DFT results

Compound	Symmetry	Case	Method	Remark	Result	observed
Zr3MoCu2	P4/mmm	-	TPSS	-	density of states within about 0.2 eV of the Fermi energy 1.103 states/eV per atom	-
SnGeO2	P4mm	-	r2SCAN+rVV10	-	lowest Γ-point phonon frequency excluding acoustic modes (imaginary reported as negative) 57.06 1/cm	-
CrCo2	P63/mmc	-	PBEsol	-	average volume per atom 10.3 A^3/atom	-
TaIr2Cu	P4/mmm	-	LDA	without LO-TO splitting	highest optical phonon frequency at Γ 226 1/cm	-
CaZnP	C2/m	-	LDA (VWN)	-	calculated smallest valence-to-conduction band gap at the same k-point 0.809 eV	-
Pd5Mn	Cmmm	-	SevenNet-l3i5 (machine-learned potential)	-	Hill-averaged shear modulus GH 58.80 GPa; polycrystalline Young's modulus (Hill) 154.0 GPa; Poisson's ratio (Voigt–Reuss–Hill average) 0.310; polycrystalline P-wave velocity 4.463 km/s; polycrystalline shear wave velocity 2.343 km/s; elastic-constant Debye temperature TD 315.2 K	-
KInO2	P6_3/mmc	+1% (11-20) biaxial strain	LDA	without LO-TO splitting	highest optical phonon frequency at Γ 513 1/cm	-
LaRhSi	P4/nmm	-	BEEF-vdW	-	density of states within about 0.2 eV of the Fermi energy 0.900 states/eV per atom	-
Sn2Cd2SSe3	R3m	-	HSEsol	-	calculated smallest valence-to-conduction band gap at the same k-point 0.572 eV	-
SrCaSb4	P-1	+1% biaxial strain in the (001) plane	mBEEF	-	average volume per atom 31.2 A^3/atom	-
TiCrRu6	P4/mmm	-	PET-OMat-S (machine-learned potential)	-	average volume per atom 13.9 A^3/atom	-
wurtzite ZnTe	-	+2% (11-20) biaxial strain	HSE06	-	unit cell dimension a 4.387 angstrom; c-axis length 7.274 angstrom; theoretical density 5.375 g cm⁻³; nearest-neighbor distance averaged over all atoms 2.674 angstrom; shortest bond length from Zn to its first coordination sphere 2.674 angstrom; distance from zinc to the furthest atom in its first coordination sphere 2.704 angstrom	unstrained ZnTe (hexagonal high-temperature form, P63mc): a = 4.31, c = 7.09 Å (high-temperature form, above 430 C); unstrained ZnTe (zincblende, F-43m): density 5.7 g/cm³
TiMoSSe3	P3m1	-0.8% biaxial strain in the (0001) plane	rVV10	-	density of states within about 0.2 eV of the Fermi energy 0.350 states/eV per atom; E_strain 1.514 meV atom⁻¹; average in-plane normal stress (+ tensile, − compressive) -1.481 GPa	-
SrHfO3	R-3c	-	HSE06	-	calculated smallest valence-to-conduction band gap at the same k-point 5.807 eV	SrHfO3 (Pnma): band gap 6.1 eV (film, spectroscopic ellipsometry)
Cd4SSe3	R3m	-	r2SCAN	-	formation energy from the elements -0.77 eV/atom	-
Cu3AgIn	Cm	at 20 GPa	r2SCAN	-	distance from copper to the furthest atom in its first coordination sphere 2.908 angstrom; change in cell volume -11.37 %	-